Simulation summary

r²SCAN predicts that FeCoSi2 (No. 146) has a bulk modulus of 235 GPa.

r²SCAN gives normal spinel Mg2SnO4(110) (No. 227) a VBM depth below vacuum of 5.9 eV.

HSE06 with spin-orbit coupling predicts that Tl2O (No. 227) has a calculated electronic band gap of 0.4 eV.

In experiments on Sb2Te3 (R-3m), the thermal conductivity is 2.4 W/(m K) (300 K, less the electrons' part). Boltzmann equation in r2SCAN+rVV10 predicts that Sb2Te3 (C2/m) has a Wigner coherence term as a fraction of the total lattice thermal conductivity at 300 K (r2SCAN, Boltzmann transport) of 10.00 %, a lattice thermal conductivity anisotropy ratio κ_max/κ_min at 300 K (BTE, r2SCAN) of 2.97, a smallest principal value of the lattice thermal conductivity tensor at 300 K from the Boltzmann transport equation with r²SCAN of 0.63 W m-1 K-1, a mean relative phonon linewidth at 300 K (BTE, r2SCAN) of 2.83 % and a BTE-calculated mean phonon thermal conductivity κ_ph at 300 K using the r²SCAN functional of 1.18 W m-1 K-1.

r2SCANh gives CuAuSc2S4 (No. 26) a total magnetic moment per atom of 0.0 μB per atom.

HSE06 gives Ru4Nb10O7 (No. 123) a calculated electronic band gap of 0.0 eV.

In experiments on ZnSb2O6 (P42/mnm), the band gap is 3.31 eV (single crystal, 295 K, UV-vis absorption edge). HSE06 predicts that ZnSb2O6 (No. 162) has a calculated electronic band gap of 3.5 eV.

r2SCAN's bands fitted to HSE06's (with spin-orbit coupling) gives β-PtI2 (P21/c) an electronic band gap used (HSE06 hybrid functional, spin-orbit effects included) of 2.04 eV.

r²SCAN gives K14Cu30Au15 (P4/mmm) an enthalpy of formation of -0.1 eV per atom.

HSE06 gives NaN5 (No. 15) a calculated electronic band gap of 7.4 eV.

r2SCAN+rVV10 gives Sn2TeSe(010) (No. 14) a surface formation energy of 0.2 J m⁻².

HSE06, on the structure from r2SCAN+U gives CaMoO3 (Pnma) a high-frequency relative permittivity of 6.62.

r²SCAN gives chalcopyrite LiInTe2(110) a VBM depth below vacuum of 5.8 eV.

optB86b-vdW predicts that BiCd(OH)Te2·5H2O (Cm) has a density of 3.81 g cm⁻³ and a formation energy ΔE_cp relative to the most competing phases of 42 meV/atom.

r²SCAN predicts that BiSbS3 (No. 12) has a total magnetic moment per atom of 0.0 μB per atom.

r²SCAN predicts that Ta2CoNi4 (C2/m) has a bulk modulus of 225 GPa.

r²SCAN predicts that Tl2Sb2O(PO4)2 (P-1) has a density of 5.25 g cm⁻³, a formation energy ΔE_cp relative to the most competing phases of 26 meV/atom and a cohesive energy E_c of 4.58 eV per atom.

r2SCAN+D4, from the Fermi surface predicts that ScHf (No. 129) has a mean plasma frequency of 2.86 eV.

r²SCAN predicts that ScAl13N14 (P3) has a density of 3.30 g cm⁻³, a formation energy ΔE_cp relative to the most competing phases of 38 meV/atom and a cohesive energy E_c of 5.84 eV per atom.

r²SCAN gives BaPbSi2O6 (No. 63) a density of 5.26 g cm⁻³, a formation energy ΔE_cp relative to the most competing phases of -18 meV/atom and a cohesive energy E_c of 5.95 eV per atom.

r2SCAN+rVV10 predicts that Ba3AlSb3 (Cmce) has a total magnetic moment per atom of 0.0 μB per atom.

r²SCAN gives LiPtRhO4 (Imma) an enthalpy of formation of -1.1 eV per atom.

r2SCAN+rVV10 predicts that Ca2HgSe3 (No. 164) has a density of 5.71 g cm⁻³, a formation energy ΔE_cp relative to the most competing phases of 98 meV/atom and a cohesive energy E_c of 3.76 eV per atom.

r²SCAN gives Hf4Ru3CuSb4 (No. 215) a density of 10.66 g cm⁻³, a formation energy ΔE_cp relative to the most competing phases of -35 meV/atom, a cohesive energy E_c of 5.52 eV per atom and a DOS at the Fermi level of 0.57 per eV per atom.